Q: What does DFT-r2SCAN give for the (331) surface of MgZrRh2 (space group Fm-3m)?
A: The electron work function is 3.95 eV.

Q: What does DFT-r2SCAN give for the (310) facet of SrZn<sub>12</sub> (space group Fm-3c)?
A: The electron work function is 3.77 eV.

Task: estimate the DFT-r2SCAN result for the (0001) facet of LiZr<sub>2</sub>Ta<sub>2</sub>C<sub>3</sub>O<sub>2</sub> (space group R-3m).
Answer: electron work function 1.19 eV

Q: What does DFT-r2SCAN give for the (0001) facet of Y<sub>2</sub>C (space group P-3m1)?
A: The electron work function is 3.58 eV.
Experiment gives Y2C (R-3m) a work function of 2.9 eV (polycrystal, photoelectron spectroscopy).

Task: estimate the r2SCAN+rVV10 result for the (010) facet of CsCuHfTe<sub>3</sub> (space group Cmcm).
Answer: electron work function 1.31 eV

Q: What does DFT-r2SCAN give for the (061) facet of Pd<sub>4</sub>Au<sub>2</sub>Hg<sub>2</sub>Sb (space group Cmmm)?
A: The electron work function is 4.49 eV.

Task: estimate the DFT-r2SCAN result for the (10-10) surface of AlZr3N2 (space group P63/mmc).
Answer: electron work function 3.34 eV

Task: estimate the DFT-r2SCAN result for the (130) surface of Ta4C5 (space group I4/m).
Answer: electron work function 4.63 eV